Computed values

| Compound | Space group | Case | Theory | Remark | Result | measured |
|---|---|---|---|---|---|---|
| GeBi₂STe₃ | R3m, #160 | - | LDA | - | elastic stiffness constant C44 37.00 GPa; Poisson's ratio νH in the Hill approximation 0.245 | - |
| HfTiO₄ | Pmn2₁, #31 | - | PBEsol | - | atomic volume 18.5 Å^3/atom | - |
| HfTi2Ta3N6 | Pmm2 | +0.75% uniaxial strain along [001] | AM05 | - | near-Fermi-level density of states (DOS, window half-width ≈ 0.4 eV) 0.418 states/eV per atom | - |
| CuInO2 | P4mm | at 3 GPa | PBEsol | - | lattice parameter a 3.913 angstrom; c lattice constant 3.016 angstrom; density 7.565 g/cm³; average nearest-neighbor distance 2.056 angstrom; shortest Cu–neighbor distance in the first coordination shell 1.962 angstrom; maximum first-shell bond length around copper 1.962 angstrom | - |
| YAlO₃ | R32, #155 | - | PBE | - | electron effective mass 0.51 mₑ | - |
| WMo₃S₄Te₄ | Pm, #6 | - | r2SCAN+D3(BJ) | - | near-Fermi-level density of states (DOS, window half-width ≈ 0.4 eV) 0.288 states/eV per atom | - |
| WTiSi₂ | Pmc2₁, #26 | +1% uniaxial strain along [001] | rSCAN | - | calculated bandgap energy 0.00 eV | - |
| SnSiO₄ | C2/m, #12 | - | PW91 | doubtful | directional harmonic mean hole mass ⟨1/mh*⟩⁻¹ 3.403 mₑ | - |
| YTe | P6₃/mmc, #194 | - | revPBE | - | atomic volume 30.1 Å^3/atom | YTe (Fm-3m): volume 28.30 Å³/atom (diffraction) |
| Cu₃Co | Fm-3m, #225 | - | SevenNet-l3i5 (machine-learned potential) | not the ground state | elastic stiffness constant C11 138.7 GPa; elastic stiffness constant C12 156.7 GPa; elastic stiffness constant C44 92.98 GPa | - |
| Hf3TiSe4Te4 | - | sheet, on the lattice of Hf3ZrSe4Te4 | LDA | doubtful | near-Fermi-level density of states (DOS, window half-width ≈ 0.2 eV) 0.245 states/eV per atom | - |
| WSiC₂ | Pm, #6 | - | PW91 | - | near-Fermi-level density of states (DOS, window half-width ≈ 0.4 eV) 0.362 states/eV per atom | - |
| VSn₃S₈ | - | free-standing 2D crystal | PET-OMat-S (machine-learned potential) | - | ΔHf -0.45 eV/atom | - |
| 1T-HfSe₂ | P-3m1, #164 | - | WC | - | calculated lowest direct band-gap energy E_dir 1.316 eV | smallest direct gap 2.02 eV (1T, reflectivity) |
| hcp Mg | - | -3.6% biaxial strain in the (11-20) plane, other dimensions held | LDA | doubtful | near-Fermi-level density of states (DOS, window half-width ≈ 0.2 eV) 0.369 states/eV per atom | - |
| Ni₃Sn₂In₂ | C2/m, #12 | - | PET-OMat-S (machine-learned potential) | - | incompressibility 92 GPa | - |